compound & space group & case & theory & remark & volume [Å³ per atom] & observed \\
\hline
In$_{5}$P$_{4}$Sb & Imm2 & -3.6% biaxial strain in the (100) plane & OFR2 & - & 25.9 & - \\
Fe$_{2}$NiSn & F$\bar{4}$3m & - & r2SCAN-L & - & 13.5 & - \\
InAl6P6As & R3m & - & PET-MAD-S 1.6 (machine-learned potential) & - & 21.6 & - \\
CoI$_{3}$ & R$\bar{3}$ & at 1.5 GPa & vdW-DF-cx & - & 28.1 & - \\
MgLu$_{2}$HfO$_{6}$ & R$\bar{3}$ & - & r2SCAN+D3(BJ)-ATM & - & 12.4 & - \\
ZrSnSe4 & P2/m & - & r2SCAN+D3(BJ)-ATM & - & 26.7 & - \\
HfSiO4 & I-4m2 & - & mBEEF & - & 11.1 & HfSiO4 (I41/amd): volume 10.73 Å³/atom (diffraction) \\
ZrNiCuSi$_{2}$ & I$\bar{4}$m2 & -2.4% uniaxial strain along [100] & HISS & - & 13.6 & - \\
CdPbF$_{6}$ & R$\bar{3}$ & - & DFT-PBEsol & - & 16.3 & - \\
WSi$_{3}$C$_{4}$ & Amm2 & -4.5% biaxial strain in the (001) plane & MACE-MPA-0 (machine-learned potential) & - & 10.7 & - \\
Ni3Pb & Pm-3m & - & DFT-r2SCAN & - & 13.3 & - \\
Fe$_{2}$Zn$_{2}$OTe$_{3}$ & C222 & - & DFT-HSE06 & doubtful: it relaxed to a cell whose proportions differ from the given one's by over 8% & 23.8 & - \\